Calculations on calcium titanate-type MgAl2O4 (+0.5% uniaxial strain along [001]) with r2SCAN meta-GGA (remark: without LO-TO splitting) yield a highest zone-center phonon frequency of 799 cm-1. In the lab, unstrained MgAl2O4 (cubic spinel, Fd-3m) shows a highest zone-centre phonon of 768 cm⁻¹ (single crystal, confocal Raman).

Calculations on rhombohedral Ge1 Si2 Sn2 [R-3m, rhombohedral] (+1.6% biaxial strain in the (0001) plane, other dimensions held) with r2SCAN meta-GGA yield a mean distance to the nearest neighbour of 2.520 Å, a shortest distance from Sn to its first shell of neighbours of 2.606 Å and a longest distance from Sn to its first shell of neighbours of 2.848 Å.

With r2SCAN meta-GGA, we obtain for Li2Nb2Se3S [P3m1] (-3% uniaxial strain along [11-20]) a lowest optical phonon at the zone centre (negative if imaginary) of 47.34 cm⁻¹.

Calculations on trigonal S1 Se5 W3 [P3m1, trigonal] with r²SCAN+rVV10 yield a lowest optical phonon at the zone centre (negative if imaginary) of 14.40 cm⁻¹.

With DFT (PBEsol), we obtain for Ca6Al2C [C2/m] a lowest optical phonon at the zone centre (negative if imaginary) of -26.77 cm⁻¹.

With DFT (PBEsol), we obtain for orthorhombic Ta3 V1 [Cmcm, orthorhombic] a density of 14.88 g/cm³, a mean distance to the nearest neighbour of 2.732 Å, a lattice constant a of 9.017 Å, a lattice constant b of 9.135 Å, a lattice constant c of 3.217 Å and a mean distance from the Ta site to its 14 nearest neighbours of 2.976 Å.

Calculations on tetragonal Au2 In1 Pd1 [I-4m2, tetragonal] with r²SCAN-L yield a density of states within about 0.2 eV of the Fermi level of 0.389 states/eV per atom, a mean Fermi velocity of 8.920 10⁵ m/s and an energy relative to the P4/mmm structure of 5.52 meV/atom.

Calculations on rhombohedral Mg7 Se3 Te4 [R3m, rhombohedral] with DFT (PBEsol) yield a lowest optical phonon at the zone centre (negative if imaginary) of 20.22 cm⁻¹.

Calculations on TaNbMo8 [Cmmm] with MACE-MPA-0 (machine-learned potential) yield a lowest optical phonon at the zone centre (negative if imaginary) of 110.2 cm⁻¹.

Calculations on TlInTe2 [I-4m2] (on the lattice of CsInTe2) with evGW0@r²SCAN yield a computed band gap of 1.20 eV. In the lab, unstrained TlInTe2 (I4/mcm) shows a band gap of 0.86 eV (indirect).

Calculations on monoclinic Be1 Se2 Te3 Zn4 [Cm, monoclinic] with evGW0@r²SCAN yield a computed band gap of 2.61 eV.

With r2SCAN meta-GGA, we obtain for rhombohedral Al7 As3 P2 Sb2 [R3m, rhombohedral] (+1.5% biaxial strain in the (10-10) plane) a lowest optical phonon at the zone centre (negative if imaginary) of 38.20 cm⁻¹.

With HISS, we obtain for orthorhombic Mo1 Ta1 W2 [Immm, orthorhombic] (at 16 GPa) (remark: without LO-TO splitting) a highest zone-center phonon frequency of 292 cm-1.

Calculations on hexagonal Ge1 Pt1 Zr1 [P-62m, hexagonal] with MACE-MPA-0 (machine-learned potential) yield a bulk modulus of 158 GPa.

Calculations on scheelite-type ZrGeO4 (+1.5% biaxial strain in the (001) plane) with DSH yield a computed smallest direct gap of 6.919 eV.

With DFT (PBEsol), we obtain for cubic Ag1 Cl6 Fr2 Mo1 [Fm-3m, cubic] (on the lattice of Fr2MoAgBr6) a net magnetic moment of 0.30 μB/atom.

Calculations on rhombohedral Bi2 Ca1 Hf1 O6 [R3, rhombohedral] with BEEF-vdW yield a mean electron effective mass of 0.93 m_e.

Calculations on monoclinic N1 Nb1 V2 [C2/m, monoclinic] with DFT-LDA yield a density of states within about 0.2 eV of the Fermi level of 0.683 states/eV per atom and a mean Fermi velocity of 3.005 10⁵ m/s.

With DFT (PBEsol), we obtain for tetragonal Ge2 Mn2 Pr1 [I4/mmm, tetragonal] a volume of 16.7 Å³/atom.

With DFT (PBEsol), we obtain for monoclinic Ag2 Cs1 K1 S4 Zr1 [P2, monoclinic] (-1.2% biaxial strain in the (010) plane) a static dielectric constant of 11.7.

Calculations on Ca2OPo [P4/nmm] with r2SCAN meta-GGA yield a volume of 23.9 Å³/atom.

With HSE06 hybrid DFT, we obtain for orthorhombic As4 Mg1 Na2 Rb2 Zn3 [Fmm2, orthorhombic] (at 1.5 GPa) a computed band gap of 1.01 eV.

Calculations on HgB2C8P8 [P-3m1] with HSE06+D3(BJ) yield a computed band gap of 1.08 eV.

With DFT (PBEsol), we obtain for orthorhombic O8 Si3 Sn1 [Immm, orthorhombic] a bulk modulus of 255 GPa.